Calculated properties

| crystal | space group | system | functional | calculated band gap Eg [eV] | measured |
|---|---|---|---|---|---|
| Ga2SeTe2 | R-3m | lattice fixed to that of Sb2SeTe2 | rVV10 | 0.00 | unstrained Ga2SeTe2 (defect zincblende, vacancies without long-range order, F-43m): band gap 1.27 eV (optical transmission and reflectance) |
| SiO2 | P212121 | - | TPSSh | 7.08 | SiO2 (phase not stated): band gap 9.0 eV (indirect) |
| GaSbSe | Cm | pressurized to 1 GPa | r2SCAN+rVV10 | 1.28 | - |
| TiWAl6 | C2/m | under uniaxial strain of -1% in the [100] direction | r2SCAN | 0.00 | - |
| TaW5Mo | Fmm2 | -3% biaxial strain in the (001) plane | PBEsol | 0.00 | - |
| Ag2TiCl6 | R-3 | lattice fixed to that of Ag2ZrCl6 | r2SCAN+D3(BJ) | 1.68 | - |
| CaTiF6 | Fm-3m | +2% biaxial strain in the (001) plane, other dimensions held | PBEsol | 4.75 | - |
| CoFe2Ni9 | P4/mmm | on the lattice of CoPd2Ni9 | r2SCAN | 0.00 | - |